Simulation summary

TiPt3 (Pmmn, #59) | PBE | mean atomic volume: 15.4 A^3/atom; vs experiment: TiPt3 (P-3m1): volume 14.61 Å³/atom (diffraction)
ZnBe2S3 (Imm2) | r2SCAN | mean atomic volume: 16.0 A^3/atom
Sc2Co3Cu (R-3m) | r2SCAN | mean atomic volume: 14.0 A^3/atom
Ca3NPo (Pm-3m) | r²SCAN+rVV10 | mean atomic volume: 23.5 A^3/atom
BaAuSi (P63/mmc, #194) | r2SCAN | mean atomic volume: 27.2 A^3/atom
LiAlO2 (P41212) | r2SCAN | mean atomic volume: 10.4 A^3/atom; vs experiment: volume 10.52 Å³/atom (diffraction)
ThHCl (R-3m, #166) | r²SCAN+rVV10 | mean atomic volume: 19.7 A^3/atom
NpAu2Cd2 (C2/m, #12) | r2SCAN | mean atomic volume: 21.9 A^3/atom
PbLaOSe2 (P4/nmm) | r²SCAN+rVV10 | mean atomic volume: 24.9 A^3/atom
InZrF7 (P42nm) | r2SCAN | mean atomic volume: 14.4 A^3/atom
TbNi4Zn (F-43m, #216) | r2SCAN | mean atomic volume: 13.3 A^3/atom
GaO(OH) (P21/c, #14) | r2SCAN | mean atomic volume: 7.7 A^3/atom; vs experiment: GaO(OH) (Pnma): volume 8.21 Å³/atom (303 K, diffraction)